Calculated properties

Formula & Space group & System & Theory & Result & experimental value \\
\hline
defect chalcopyrite ZnGa2Te4 & I-4 & - & HSE06 & calculated least direct gap 1.99 eV & band gap 1.35 eV (defect chalcopyrite, 298 K, structure uncertain) \\
scheelite-type LiScF$_{4}$ & - & - & r2SCAN & formation energy -3.9 eV per atom & - \\
YVO4 & I41/amd & - & HSE06 & calculated band gap 4.5 eV & band gap 3.7 eV (phosphor host, Eu activated) \\
ordered Zr$_{0.5}$Ti$_{0.5}$O$_{2}$ & I$\bar{4}$m2 & - & r2SCAN & volume 13 Å³ per atom & - \\
BaMgSbH & P3m1 & - & r2SCAN+rVV10 & calculated band gap 2.0 eV & - \\
YNi$_{4}$In & F$\bar{4}$3m & - & r2SCAN+rVV10 & net magnetic moment 0.0 μB per atom & - \\
zircon (ZrSiO$_{4}$) & - & - & HSE06 & calculated band gap 6.5 eV & band gap 7.1 eV (estimate from synchrotron-excited luminescence spectra) \\
Ba2PI & R-3m & - & r2SCAN+rVV10 & volume 40 Å³ per atom & - \\
Na$_{3}$MoO$_{4}$Br & P4/nmm & - & r2SCAN+U & calculated least direct gap 4.80 eV & - \\
A-type PtSi$_{2}$/Si at a doping level of 2.5 × 10²⁰/cm³ & - & - & PBEsol interface lineup with HSE06 bulk band edges including spin-orbit coupling & electron barrier 0.744 eV & - \\
ZnPtV$_{2}$O$_{8}$ & Pmma & - & r2SCAN & density 5.55 g/cm³; energy above competing phases 55 meV/atom; cohesive energy 5.12 eV/atom & - \\
CaCu2Si2 & I4/mmm & (112) surface & r2SCAN & surface energy 1.2 J/m² & - \\
CdTe–MgTe mixed crystal with 8% MgTe and Li impurities at a density of 10^17 cm⁻³ (growth conditions: 1000 °C, anion share 0.65) & - & - & HSE (33% exchange) defect energies with mass action & log10 of the holes per cm³ 17.20; log10 of the solubility per cm³ 21.21; supersaturation -1.07 eV & - \\
BaMo$_{4}$P$_{4}$ & Cmmm & - & PBE & volume 19 Å³ per atom & - \\
Cu$_{3}$Zn$_{2}$S$_{4}$ & Pm & - & r2SCAN & density 4.69 g/cm³; energy above competing phases 30 meV/atom; cohesive energy 3.49 eV/atom; states at Fermi level 0.31 per eV per atom & - \\
BaPd(SeO$_{3}$)$_{2}$ & C2/m & - & r2SCAN, with faces that a learned potential relaxed and DFT didn't & formation energy of a 5 nm particle, from slabs that a learned potential relaxed and DFT didn't -1.312 eV per atom & - \\
TaOF$_{3}$ & Cmcm & - & r2SCAN+rVV10 & density 6.61 g/cm³; energy above competing phases 24 meV/atom; cohesive energy 6.19 eV/atom & - \\
SrLaBiTe & P4/mmm & - & r2SCAN+rVV10 & formation energy -1.6 eV per atom & - \\
Rh3Ge7 & Im-3m & compare: mixture & PBEsol & band gap in PBEsol 0.00 eV & - \\
Nb$_{3}$NiSi$_{3}$ & Immm & - & r2SCAN & volume 15 Å³ per atom & - \\
SrGaSiH & P3m1 & - & r2SCAN+rVV10 & net magnetic moment 0.0 μB per atom & - \\
RbNaThF$_{6}$ & P$\bar{3}$ & - & r2SCAN & density 5.30 g/cm³; energy above competing phases -9 meV/atom; cohesive energy 5.31 eV/atom & - \\
Ba$_{2}$ThC$_{6}$(100) & C2/c & - & r2SCAN+rVV10 & surface energy 0.6 J/m² & - \\
NaAg$_{2}$TaS$_{4}$(001) & I$\bar{4}$2m & - & HSE06, with the vacuum from r2SCAN+rVV10 & ionisation energy by HSE06 6.76 eV; electron affinity by HSE06 at the most stable face 4.08 eV & - \\
Sr$_{3}$Pd$_{13}$Sb$_{2}$ & P4/mmm & - & r2SCAN & density 9.28 g/cm³; energy above competing phases 114 meV/atom; cohesive energy 3.98 eV/atom; states at Fermi level 0.27 per eV per atom & - \\
TlScF$_{6}$ & R$\bar{3}$ & - & HSE06 & calculated band gap 6.0 eV & - \\
rutile NiO$_{2}$ & - & - & r2SCAN & largest atomic moment 0.29 μB; magnetisation 0.18 T; lead of parallel spins over the best other order 7 meV per magnetic atom & - \\
RhH & Fm$\bar{3}$m & - & r2SCAN & density 10.63 g/cm³; energy above competing phases 68 meV/atom; cohesive energy 3.84 eV/atom; states at Fermi level 0.50 per eV per atom & - \\
SrAgAs & P6$_{3}$/mmc & - & r2SCAN+rVV10 & density 6.12 g/cm³; cohesive energy 3.65 eV/atom & - \\
Na$_{2}$MoO$_{4}$ & Pnma & - & PBEsol & density 3.16 g/cm³ & Na2MoO4 (Fd-3m): density 3.5 g/cm³ \\
ZrIr$_{2}$ & Fd$\bar{3}$m & compare: structure & RPBE against the same structure & energy in RPBE above the lower structure in its try's report 96 meV per atom & - \\
Ge in Al35Ga10In3N48 & - & - & HSE (32% exact exchange) & energy over the unstrained binaries 43 meV per cation & - \\